DFT results

Formula  Symmetry  System  Method  Remark  Calculated smallest valence-to-conduction band gap at the same k-point [eV]  observed
monoclinic copper germanium sulfide  Cc  +0.75% biaxial strain in the (001) plane  PBEsol+D3  doubtful: the gap is so narrow that the bands may be crossed or inverted  0.107  unstrained Cu2GeS3 (Cc): band gap = 1.59 eV (exciton photoluminescence)
Cd2O6PY  R-3  -  DD-RSH-CAM  -  4.849  -
BeO  Pm-3n  -  DFT-HSE06  -  7.044  BeO (wurtzite, P63mc): band gap = 10.6 eV
CdSe  R3m  -  PBEsol0  -  2.018  CdSe (hexagonal, P63mc): band gap = 1.7 eV
AlGa2InS4Se2  P1  -  DFT (LDA)  -  0.689  -
K3GeSe3  C2/m  -3.6% biaxial strain in the (010) plane  evGW@r2SCAN  -  4.221  -
SrTiO3  R-3  -  DFT-HSE06  -  5.436  SrTiO3 (perovskite, Pm-3m): smallest direct gap = 3.75 eV (ellipsometry)
ScAlN2  R3m  at 12 GPa  DFT-HSE06  -  4.463  -
Ruddlesden-Popper Ba2O4Zr  -  -1.5% biaxial strain in the (001) plane  rVV10  -  3.416  -
Al2AsBi  I-42d  -  DFT (LDA)  -  0.960  -
KGaBr3  C2/m  -  DFT-PBEsol  -  3.000  -
silver astatide (AgAt)  F-43m  -  DFT-PBEsol  -  0.290  -